Calculated properties

DFT (PBE) predicts that HfNb2TaSi4 in Pmm2, no. 25 has an E_f of -0.3 eV per atom.

DFT (PBE) predicts that Sc2AlN3 in C2/m, no. 12 (C2/m ordering, 44% unlike pairs) (remark: doubtful: it includes the strain energy of another functional's geometry) has an E_f of -1.6 eV per atom.

DFT-LDA gives Na3TaSe4 in I-43m an E_f of -1.0 eV per atom.

DFT (PBEsol) predicts that Ca2TiTaO6 in I4/m has an E_f of -3.1 eV per atom.

DFT (PBEsol) predicts that AlSc2InN4 in P4/mmm, no. 123 has an E_f of -1.2 eV per atom.

DFT (PBEsol) gives rock-salt ZrN in Fm-3m an E_f of -2.0 eV per atom. As measured, it has a formation enthalpy of -365.3 kJ/mol (298 K, NIST-JANAF thermochemical tables).

DFT (PBE) predicts that InCu7O4 in P2/m, no. 10 (remark: doubtful: it includes the strain energy of another functional's geometry) has an E_f of -0.4 eV per atom.

PBE+U gives NaV4O10 in C2/m an E_f of -2.3 eV per atom.

SevenNet-0+D3(BJ) (machine-learned potential) gives cristobalite-type GeO2 in P41212, no. 92 an E_f of -1.7 eV per atom. In experiments on GeO2 (phase not stated), the formation enthalpy is -580 kJ/mol (298 K).

r2SCAN meta-GGA gives Ca2CoAg in P4/mmm, no. 123 (remark: doubtful: it includes the strain energy of another functional's geometry) an E_f of 0.1 eV per atom.

MACE-MPA-0 (machine-learned potential) gives CoRh2CuAl8 in Cmmm, no. 65 an E_f of -0.5 eV per atom.

r2SCAN meta-GGA predicts that Ga3N2P in P3m1, no. 156 (remark: doubtful: it includes the strain energy of another functional's geometry) has an E_f of -0.4 eV per atom.

DFT (PBEsol) predicts that Ru2IrAg in Pmm2 has an E_f of 0.4 eV per atom.

DFT-LDA gives Fe2PtCo9 in P4/mmm, no. 123 an E_f of 0.0 eV per atom.

DFT-LDA predicts that NaLi5Bi2 in P3m1 has an E_f of -0.5 eV per atom.

DFT (PBE) predicts that CrNiB3 in Cmcm, no. 63 has an E_f of -0.3 eV per atom.

DFT (PBEsol) gives Zr4Ni4GeSi3 in Pm, no. 6 an E_f of -1.0 eV per atom.

DFT-LDA predicts that W2TiVS8 in Cmm2 (remark: doubtful: it includes the strain energy of another functional's geometry) has an E_f of -0.9 eV per atom.

MACE-MPA-0 (machine-learned potential) gives CaMg4La in F-43m, no. 216 an E_f of -0.1 eV per atom.

PET-OMat-S (machine-learned potential) gives TiNb2CN2 in P-6m2, no. 187 an E_f of -1.0 eV per atom.

DFT-LDA predicts that Li7Mn4RhO12 in C2, no. 5 (remark: doubtful: it includes the strain energy of another functional's geometry) has an E_f of -2.0 eV per atom.

LAK gives Ge2Si9C in P3m1, no. 156 (remark: doubtful: it includes the strain energy of another functional's geometry) an E_f of 0.2 eV per atom.

DFT (PBE) gives CuScTe2 in R-3m, no. 166 an E_f of -0.6 eV per atom.

SevenNet-l3i5 (machine-learned potential) predicts that PtPd2CoSi4 in Pm, no. 6 has an E_f of -0.6 eV per atom.

DFT (PBE) gives Cr2AlVSe6 in R3 (remark: doubtful: it includes the strain energy of another functional's geometry) an E_f of -0.7 eV per atom.

SevenNet-l3i5 (machine-learned potential) gives ErAgOS in I-4m2, no. 119 an E_f of -1.5 eV per atom.

DFT (PBE) gives Ti5SSe5Te4 in P3m1, no. 156 (remark: doubtful: it includes the strain energy of another functional's geometry) an E_f of -1.0 eV per atom.

r2SCAN meta-GGA gives ZrNb3C4 in R-3m, no. 166 an E_f of -0.8 eV per atom.

r2SCAN meta-GGA predicts that Pb4FeRuTa2O12 in I4/mmm has an E_f of -1.9 eV per atom.

DFT (PBE) predicts that PbSiCSn in P3m1, no. 156 has an E_f of 0.5 eV per atom.

DFT (PBE) predicts that Re2SSe3 in P3m1, no. 156 (remark: doubtful: it includes the strain energy of another functional's geometry) has an E_f of -0.1 eV per atom.

r2SCAN meta-GGA predicts that GeSi11 in Cm has an E_f of 0.0 eV per atom.